- Na2TiMoO6 [R3], +1.5% biaxial strain in the (0001) plane: PBEsol (remark: doubtful) hole mass (harmonic mean over directions) 2.478 m_e
- ordered Ge0.5Si2.5N4 [#82], +2% biaxial strain in the (110) plane: GFN1-xTB (tight binding) energy relative to the unstrained cell 9.887 meV/atom, mean in-plane stress, positive in tension 7.271 GPa
- Y2Cl3Br3 [Pm]: PBEsol (remark: doubtful) lattice constant c 8.106 Å
- CrKS2 [#166], -3.6% biaxial strain in the (0001) plane: LDA largest spin moment on one atom 2.849 μB [experiment: unstrained CrKS2 (R-3m): ordered moment 3.04 μB (powder, for Cr, neutron diffraction)]
- Al3As2Sb [I-4m2], -1.5% uniaxial strain along [001]: PBE+D3(BJ) hole mass (harmonic mean over directions) 0.216 m_e
- FeGe2 [#69], -1% biaxial strain in the (110) plane: RPBE magnetic moment 0.00 μB/atom
- MoSeS [P-6m2]: optB86b-vdW (remark: doubtful: it includes the strain energy of another functional's geometry) formation energy -0.86 eV/atom
- Zn2CdMgO4 [#6]: TPSS theoretical band gap 0.91 eV
- NbBiCa2O6 [#123]: BLYP density of states within about 0.2 eV of the Fermi level 0.122 states/eV per atom
- TaNbSe5 [I4mm]: LDA density of states within about 0.2 eV of the Fermi level 0.527 states/eV per atom
- GaCuSSe [#9], at 2 GPa: PET-OMat-S (machine-learned potential) volume 20.2 Å³/atom
- Mn3Mg2LiO8 [#160], at 10 GPa: PBEsol magnetic moment 0.57 μB/atom